CuAu-ordered InGaSb₂ by SevenNet-l3i5 (machine-learned potential) -> volume 33.1 Å^3/atom
LaCrGe3 in P63/mmc, -1.5% uniaxial strain along [11-20] by GGA-PBE -> volume 19.1 Å^3/atom; vs measured: unstrained LaCrGe3 (P63/mmc): volume 19.20 Å³/atom (295 K, diffraction)
Na₃VO₄ (trisodium orthovanadate) in I4̄2m by PET-OMat-S (machine-learned potential) -> volume 15.5 Å^3/atom
SbS₂ in C2/c by optB88-vdW -> volume 24.4 Å^3/atom
CsLiTa₂O₆ in Pmm2 by SevenNet-0+D3(BJ) (machine-learned potential) (remark: doubtful: it relaxed to a cell whose proportions differ from the given one's by over 8%) -> volume 16.4 Å^3/atom
LuCrO3 in Pnma, +2% biaxial strain in the (001) plane by GGA-PBEsol (remark: not the ground state) -> volume 10.7 Å^3/atom
δ-gallium monoselenide in P6₃mc by CHGNet 0.3.0+D3(BJ) (machine-learned potential) -> volume 23.8 Å^3/atom; vs measured: volume 24.41 Å³/atom (diffraction)
InSi₂TaO₈ in I4̄m2 by GGA-PBEsol -> volume 10.6 Å^3/atom